We ran r²SCAN on hexagonal SrAuBi in P-6m2 and found that its volume is 31 Å³ per atom. In experiments on SrAuBi (P63/mmc), the volume is 28.80 Å³/atom (diffraction).

We ran PBEsol on Zr4GaCo in I422 and found that its volume is 19 Å³ per atom.

We ran r²SCAN on tetragonal Hg4Ag4Pd in I4/mmm and found that its volume is 19 Å³ per atom.

When monoclinic Rb2PbSn2Se4 in C2/m is calculated with PBEsol, the volume is 32 Å³ per atom.

When Zr4Pd4Cu4Ga2AlIn in I-42m is calculated with SevenNet-l3i5 (machine-learned potential), the volume is 16 Å³ per atom.

When TaNbO5 in P4/nmm is calculated with HSE06, the volume is 14 Å³ per atom.

When trigonal RbPbTlBr6 in P312 is calculated with PBEsol, the volume is 39 Å³ per atom.

When Mg2GeO4 in Fddd is calculated with r²SCAN, the volume is 11 Å³ per atom. As measured, Mg2GeO4 (Fd-3m) has a volume of 10.01 Å³/atom (diffraction).